{"compound": "Y2Sc2AlInN6", "space_group": "P2/m", "method": "r²SCAN", "average electron effective mass [mₑ]": 0.41}
{"compound": "Ru₂CaSrO₆", "space_group": "Amm2", "method": "PBE", "cell volume per atom [Å^3/atom]": 12.0}
{"compound": "TiFePd", "space_group": "Imma", "method": "PET-OMat-S (machine-learned potential)", "GH [GPa]": 62.29, "modulus of elasticity (Hill average) [GPa]": 164.0, "νH": 0.316, "vL (polycrystal) [km s⁻¹]": 5.434, "aggregate shear-wave velocity VS [km s⁻¹]": 2.818, "Debye temperature from elastic constants [K]": 382.2}
{"compound": "GeBi₂Sb₂Te₇", "space_group": "P3̄m1", "method": "PBEsol", "computed minimum direct energy gap [eV]": 0.268}
{"compound": "Nb2CSb MAX phase", "space_group": "P63/mmc", "method": "LDA", "electronic DOS in a window of about ±0.2 eV centered on the Fermi energy [states/eV per atom]": 0.552}
{"compound": "AlGaO₃", "space_group": "Pmn2₁", "system": "+1% biaxial strain in the (001) plane, other dimensions held", "method": "PBEsol", "average electron effective mass [mₑ]": 0.39}
{"compound": "B2 MnAu", "method": "PBE", "remark": "not the ground state", "volumetric mass density [g/cm3]": 12.59, "⟨dNN⟩ [Å]": 2.784, "unit cell dimension a [Å]": 3.215, "⟨d⟩ from the Mn site to its 8 NNs [Å]": 2.784, "measured": "a = 3.255 Å (β, CsCl type)"}
{"compound": "rock-salt GaN", "space_group": "Fm-3m", "method": "PET-OMAD-S (machine-learned potential)", "cell volume per atom [Å^3/atom]": 9.4, "measured": "GaN (P63mc): volume = 11.52 Å³/atom (diffraction)"}
{"compound": "W₃NbSe₅Te₃", "space_group": "Cm", "system": "+1% biaxial strain in the (100) plane", "method": "rev-vdW-DF2", "cell volume per atom [Å^3/atom]": 23.7}
{"compound": "AgLiCl₂", "space_group": "P4/mmm", "method": "GW (G0W0@PBE)", "computed band-gap energy [eV]": 2.93}
{"compound": "L11 CuNi", "system": "at 6 GPa", "method": "r2SCAN+rVV10", "cell volume per atom [Å^3/atom]": 10.4}
{"compound": "TiSSe", "system": "sheet, +1.2% biaxial strain in its plane", "method": "PBEsol", "electronic DOS in a window of about ±0.2 eV centered on the Fermi energy [states/eV per atom]": 0.201}
{"compound": "Mo₃S₄Se₂", "system": "2D sheet", "method": "HSE06", "computed minimum direct energy gap [eV]": 2.121}
{"compound": "willemite-II silicon nitride", "space_group": "I4̄3d", "system": "+2.25% shear strain between [001] and [110]", "method": "LDA", "remark": "doubtful", "hole conductivity effective mass (directional harmonic mean) [mₑ]": 1.221}
{"compound": "platinum disulfide (PtS₂)", "system": "2D sheet", "method": "PET-MAD-S 1.6+D3(BJ) (machine-learned potential)", "lowest zone-center optical phonon frequency (negative if imaginary) [cm⁻¹]": 284.2}
{"compound": "Al₁₀MoW", "space_group": "P312", "method": "EAM (force field)", "lowest zone-center optical phonon frequency (negative if imaginary) [cm⁻¹]": 46.40}
{"compound": "Al₂GaN₃", "space_group": "P3m1", "system": "-3% biaxial strain in the (0001) plane", "method": "PBE", "perpendicular strain ε⊥ along the (0001) normal [%]": 1.469}
{"compound": "SnCuAg", "space_group": "I4mm", "system": "at 4 GPa", "method": "PBE", "cell volume per atom [Å^3/atom]": 17.5}
{"compound": "wurtzite indium phosphide", "system": "at 1.5 GPa", "method": "HSE06@PBE", "computed band-gap energy [eV]": 1.29, "measured": "InP (P63mc): band gap = 1.42 eV (nanostructure, 300 K, photoluminescence)"}
{"compound": "Zn₂HgPbTe₄", "space_group": "Cm", "method": "PBE", "cell volume per atom [Å^3/atom]": 34.0}
{"compound": "CdBe₃S₂Te₂", "space_group": "R3m", "method": "PBEsol+D3(BJ)", "hole conductivity effective mass (directional harmonic mean) [mₑ]": 0.350}
{"compound": "wurtzite gallium phosphide", "method": "r2SCAN+D3(BJ)", "remark": "without LO-TO splitting", "highest optical phonon frequency at Γ [cm⁻¹]": 386, "measured": "GaP (zinc blende, F-43m): highest zone-centre phonon = 367 cm⁻¹ (Raman spectroscopy)"}
{"compound": "HfO2", "space_group": "Pbca", "method": "PBE", "unit cell dimension a [Å]": 5.173, "length of lattice vector b [Å]": 5.316, "length of lattice vector c [Å]": 10.18, "volumetric mass density [g/cm3]": 9.985, "⟨dNN⟩ [Å]": 2.103, "shortest Hf nearest-neighbor distance [Å]": 2.060, "measured": "a = 5.06, b = 10.017, c = 5.228 Å (diffraction, on the paper's own axes); HfO2 (phase not stated): density = 10.2 g/cm³"}
{"compound": "Na2Cd3Te4", "space_group": "P-43m", "method": "optB88-vdW", "hole conductivity effective mass (directional harmonic mean) [mₑ]": 0.241}
{"compound": "wurtzite InSb", "space_group": "P63mc", "method": "PBEsol", "cell volume per atom [Å^3/atom]": 34.7, "measured": "InSb (F-43m): volume = 34.12 Å³/atom (diffraction)"}
{"compound": "SnCd₄SiO₈", "space_group": "F4̄3m", "method": "PBE", "lowest zone-center optical phonon frequency (negative if imaginary) [cm⁻¹]": 46.32}
{"compound": "Ge₃C", "space_group": "P3m1", "system": "-0.8% biaxial strain in the (0001) plane", "method": "LDA", "remark": "doubtful", "mean magnitude of the group velocity on the Fermi surface [10⁵ m/s]": 4.679}
{"compound": "Al₆Ni₃Rh₂Pt", "space_group": "Pmm2", "system": "+4.5% biaxial strain in the (100) plane, other dimensions held", "method": "PET-MAD-S 1.6 (machine-learned potential)", "energy difference ΔE with respect to the unstrained lattice [meV/atom]": 50.79, "mean in-plane stress σ∥ (positive = tensile) [GPa]": 13.03}
{"compound": "Si₂GeO₆", "space_group": "C222", "system": "+2% biaxial strain in the (100) plane", "method": "PBE+D3(BJ)", "remark": "doubtful", "hole conductivity effective mass (directional harmonic mean) [mₑ]": 2.708}
{"compound": "MnSbSe2I", "space_group": "C2/m", "system": "+3% biaxial strain in the (001) plane", "method": "PBE", "net magnetic moment μ [Bohr magnetons per atom]": 1.00}
{"compound": "Zr₂GeO₆", "space_group": "I4/mmm", "method": "HSEsol", "computed minimum direct energy gap [eV]": 1.656}
{"compound": "ZnSiN2", "space_group": "R-3m", "method": "PBEsol", "hole conductivity effective mass (directional harmonic mean) [mₑ]": 0.666}